First-principles data

compound; symmetry; system; theory; remark; result; experimental value
germanium diselenide; #164; -; PBE+D3(BJ); -; "lattice constant a 3.603 Å; lattice constant c 5.920 Å; density 5.753 g/cm³; mean distance to the nearest neighbour 2.575 Å; mean spacing of the layers 5.920 Å"; GeSe2 (amorphous): density = 4.22 g/cm³
SnSi3Ge4; Amm2; neutral Sn interstitial, 32-atom cell, from the pure elements; optB88-vdW; doubtful: it includes the strain energy of another functional's geometry; defect formation energy 3.45 eV; -
gallium telluride; -; neutral Va_Te defect in a sheet, 36-atom cell, Te-rich; GGA-PBEsol; -; defect formation energy 2.45 eV; -
GST124; #160; neutral Va_Ge defect, 28-atom cell, from the pure elements; rev-vdW-DF2; -; defect formation energy 1.04 eV; -
VNbS4; #187; Ru_Nb defect, 1 in 4; rVV10; -; "lattice constant a 3.265 Å; lattice constant c 12.14 Å; mean distance from the doped site to its 6 nearest neighbours 2.431 Å; change in volume per atom -1.930 %"; -
L12 Ni3Mn(1 1 1) slab; -; 8.1 Å film; PW91; -; "density of states within about 0.2 eV of the Fermi level 1.028 states/eV per atom; spin polarisation near the Fermi level -21.04 %; largest spin moment on one atom 3.756 μB"; -
rhombohedral bismuth selenide; -; sheet, 2 layers; rev-vdW-DF2; -; electron affinity 5.31 eV; -
MoSeTe; #186; sheet, 1 layer; PBE+D3(BJ); doubtful; ionization potential 4.74 eV; -
InGaAlAs3; #44; neutral Al_Ga defect, 30-atom cell, from the pure elements; GGA-PBEsol; -; defect formation energy -0.26 eV; -
LiCoAs; #129; -; GGA-PBE; -; energy of formation -0.50 eV per atom; -
ilmenite-type cobalt titanate; -; -; GGA-PBE; -; largest spin moment on one atom 2.447 μB; ordered moment = 3.08 μB (ilmenite, for Co, 1.5 K, neutron powder diffraction)
Ta; Pm-3n; -; GGA-PBEsol; -; volume 18.1 Å³ per atom; Ta (P-421m): volume = 18.44 Å³/atom (295 K, diffraction)
vanadium disulfide; #164; -; PET-OMat-S (machine-learned potential); doubtful: it includes the strain energy of another functional's geometry; energy of formation -0.85 eV per atom; -
hafnium carbide(10-10) slab; #186; 9.8 Å film; HSE; doubtful: the step to a band edge, which was taken from another method's bands, may not hold here; calculated band gap 0.41 eV; -
Sn4As3; #166; P_As defect (site 2 of 2), 8.33% P; SCAN; -; density of states within about 0.4 eV of the Fermi level 0.319 states/eV per atom; -
ordered InP0.75As0.25; #38; neutral Va_In defect (next to 1 As and 3 P), 32-atom cell; GGA-PBEsol; -; "mean outward shift of the defect site's first shell of neighbours -0.321 Å; largest shift of a host atom 0.569 Å"; -
hcp Ir; P63/mmc; (10-10) surface, 14.3 Å film; r2SCAN+rVV10; doubtful: it includes the strain energy of another functional's geometry; surface energy 2.87 J/m²; -
ordered Hg0.5Zn0.5S; #8; under +0.5% of biaxial strain in the (10-10) plane (on the ordered crystal's own axes); PBE0@PBE; -; "calculated widest gap near the Fermi level 2.095 eV; calculated gap between filled and empty levels 2.095 eV"; -
NaBi; P4/mmm; Zr substituting for Na, 1 in 16; DFT-LDA; doubtful: it includes the strain energy of another functional's geometry; substitution energy 0.35 eV; -
titanium dioxide(B); -; (1 0 0) facet, 5.8 Å film; BLYP; -; ionization potential 7.56 eV; TiO2 (anatase, I41/amd): ionisation energy = 7.3 eV (valence band maximum relative to vacuum)
alpha-magnesium antimonide; -; Li_Mg defect (7-fold site), 1 in 27; r²SCAN; -; "calculated widest gap near the Fermi level 0.602 eV; calculated gap between filled and empty levels 0.000 eV"; undoped Mg3Sb2 (hexagonal, P-3m1): band gap = 0.82 eV
germanium(0 0 1) slab; #96; 8.8 Å film, hydrogen-capped; DFT-LDA; -; calculated band gap 1.39 eV; -
B6P5N; -; sheet; r2SCANh; -; electron affinity 3.62 eV; -
BN; F-43m; -; LAK; doubtful: it includes the strain energy of another functional's geometry; energy of formation -1.28 eV per atom; formation enthalpy = -266.8 kJ/mol (cubic (c-BN), 298 K, fluorine combustion calorimetry)